First-principles data

DFT (PBE) predicts that tetragonal ScTaO4 [#119] has a formation energy of -3.25 eV/atom.
DFT (r2SCAN) predicts that layered LiCoO2 [#166] has an average volume per atom of 7.9 A^3/atom. As measured, it has a volume of 8.04 Å³/atom (298 K, diffraction).
PET-MAD-S 1.6 (machine-learned potential) predicts that rhombohedral ordered CdS0.8Te0.2 [#160] has a lowest ω_opt(Γ) (< 0 if imaginary) of 25.09 cm⁻¹.
MACE-MPA-0 (machine-learned potential) gives orthorhombic Ti2CoNi3Si6 [#38] (remark: doubtful: it relaxed to a cell whose proportions differ from the given one's by over 8%) a bulk modulus K of 155 GPa.
RPBE predicts that rhombohedral Li2TaNbO6 [#146] (under biaxial strain of +2.25% in the (10-10) plane) has an average volume per atom of 12.3 A^3/atom.
DFT (PBE) gives monoclinic Sn3HfO8 [#10] an orientationally averaged effective hole mass (harmonic average) of 1.577 mₑ.
GFN1-xTB (tight binding) predicts that trigonal Al3PAs2 [#156] (ε_[11-20] = -1%, uniaxial) has an average volume per atom of 21.4 A^3/atom.
AM05 predicts that PtNiGeSi [Pm] (-1.2% biaxial strain in the (001) plane) has a mean density of states in a window of roughly ±0.2 eV centred on E_F of 0.375 states/eV per atom.